PbHgZnSe$_3$ (P3m1) / AM05 / volume 30 Å3/atom
MnGaGe (P4/nmm), under biaxial strain of +1.2% in the (001) plane / DFT-PBEsol / volume 15 Å3/atom
MnFeCoPt (I$\bar{4}$m2) / DFT-PBEsol (remark: not the ground state) / volume 12 Å3/atom
Pb2Mg6Se7S (Cm) / DFT-HSE06 / volume 22 Å3/atom
Cd$_4$SSe$_2$Te (P4/mmm), P = 1.5 GPa / DFT-PBEsol / volume 23 Å3/atom
MgZrCu$_4$ (F$\bar{4}$3m) / DFT-r2SCAN / volume 14 Å3/atom
La$_2$C$_2$P$_4$ClF (Pm) / N12 / volume 21 Å3/atom
L21 MnCo$_2$Al / DFT-PBEsol / volume 11 Å3/atom
KGaOSe (Pmm2) / DFT-PBEsol / volume 22 Å3/atom
Na$_2$InAlSe$_4$ (I$\bar{4}$) / DFT-PBEsol / volume 28 Å3/atom
GePbC2 (P3m1), at 1 GPa / DFT (LDA) / volume 15 Å3/atom
brannerite-type ZnV$_2$O$_6$, under biaxial strain of +3% in the (010) plane / DFT-PBEsol / volume 11 Å3/atom; vs measured: unstrained ZnV2O6 (C2): volume 11.07 Å³/atom (diffraction)
n = 2 Ruddlesden–Popper Sr$_3$Ti$_2$O$_7$ / DFT-PBEsol / volume 13 Å3/atom; vs measured: volume 12.92 Å³/atom (diffraction)
CaCrF$_6$ (Fm$\bar{3}$m) / DFT-PBEsol / volume 17 Å3/atom; vs measured: CaCrF6 (R-3): volume 14.54 Å³/atom (diffraction)
Co$_3$Ni$_2$Si$_5$ (P4/mmm) / DFT-r2SCAN / volume 11 Å3/atom
Sr$_2$ScAuO$_6$ (Fm$\bar{3}$m) / DFT-r2SCAN / volume 13 Å3/atom